Simulation summary

Crystal  Symmetry  System  Theory  Result  experiment
Ba2AuCuAs2  Amm2  -  r2SCAN+rVV10  calculated bandgap 0.00 eV  -
MnN  I4/mmm  -  HSE06  density of states N(E) averaged over approximately EF ± 0.4 eV 0.205 states/eV per atom; largest local spin magnetic moment μ_spin 3.744 Bohr magnetons  MnN (theta-MnN, tetragonally distorted NaCl type, I4/mmm): ordered moment = 3.3 μB (for Mn, 300 K, neutron powder diffraction)
SnPbSi2O8  P2/m  -  r2SCAN  E_form -1.96 eV/atom  -
sphalerite-type CdTe  -  under biaxial strain of +2% in the (111) plane  Stillinger-Weber (force field)  cell volume per atom 34.8 Å³/atom  unstrained CdTe (F-43m): volume = 34.01 Å³/atom (diffraction)